Calculated properties

PBEsol predicts that tetragonal perovskite KMnF3 (I4/mcm) (remark: not the ground state) has a largest local spin magnetic moment μ_spin of 4.563 μB, a MAE (positive for easy axis) of 0.000 meV atom⁻¹, a magnetocrystalline anisotropy energy density (positive for an easy axis) of -0.004 MJ/m³ and an orbital magnetic moment μL of the most magnetic species of 0.000 μB. As measured, KMnF3 (Pnma) has an ordered moment of 4.8 μB (for Mn, give or take 0.2, at 10 K, by neutron diffraction, on a powder). PBEsol+U predicts that MnNiS2O8 (P-3m1) has a largest local spin magnetic moment μ_spin of 4.733 μB.